We ran HISS on AuAgCu2 in P4/mmm (remark: without LO-TO splitting) and found that its top optical phonon is 193 cm-1. We ran r2SCAN on rhombohedral BeHg4S4Te in R3m and found that its volume is 25 Å³/atom. When cubic TiGe in P213 (lattice parameters set to CrGe values) is calculated with PBEsol, the mean distance to the nearest neighbour is 2.470 Å and the mean distance from the Ti site to its 13 nearest neighbours is 2.691 Å. We ran PBEsol on tetragonal Mo2RhPt in P4/mmm and found that its volume is 15 Å³/atom. When cubic TiAgSn in F-43m is calculated with PBEsol+SOC (remark: not the ground state), the calculated band gap is 0.0 eV. When trigonal WMo2O8 in P-3m1 (-1.5% biaxial strain parallel to (0001)) is calculated with PBEsol+DMFT, the largest lasting moment of a d shell in the paramagnet is 0.105 μB, the largest instantaneous moment of a d shell is 1.592 μB and the mass enhancement of the quasiparticles is 1.078. When tetragonal Pt2AuHg3 in P4/mmm (at 3 GPa) is calculated with r2SCAN+SOC, the volume is 18 Å³/atom. We ran PBEsol on rhombohedral SrCaPt3Zn in R3m (under uniaxial strain of -1.5% in the [1-100] direction) (remark: without LO-TO splitting) and found that its top optical phonon is 229 cm-1. We ran r2SCAN on orthorhombic Hf2Mo2CN2 in Imm2 (lattice parameters set to Hf2Nb2CN2 values) and found that its mean distance to the nearest neighbour is 2.175 Å and its mean distance from the Mo site to its first shell of neighbours is 2.228 Å. We ran PET-MAD-S 1.6 (machine-learned potential) on Ti3NbPd8 in Immm and found that its highest zone-centre vibration of the computed cell is 262.8 cm⁻¹. We ran WC on rhombohedral RbNCO in R3m and found that its energy of formation is -1.0 eV/atom. We ran PET-OMAD-S+D3(BJ) (machine-learned potential) on monoclinic Ga2Se2S in Cm and found that its volume is 21 Å³/atom. We ran rSCAN on tetragonal KLiTe in P4/nmm and found that its volume is 30 Å³/atom. When KLiTe (P4/nmm) is measured, the volume is 30.12 Å³/atom (diffraction). When K2ThI5Br in Cm is calculated with rVV10, the volume is 46 Å³/atom. When BaBeAsH in P3m1 is calculated with WC, the calculated band gap is 1.4 eV. When rhombohedral Mg3Zn4O7 in R3m (under biaxial strain of +3% in the (0001) plane, other dimensions fixed) is calculated with r2SCAN, the energy relative to the unstrained cell is 20.63 meV/atom and the mean in-plane stress, positive in tension is 8.780 GPa.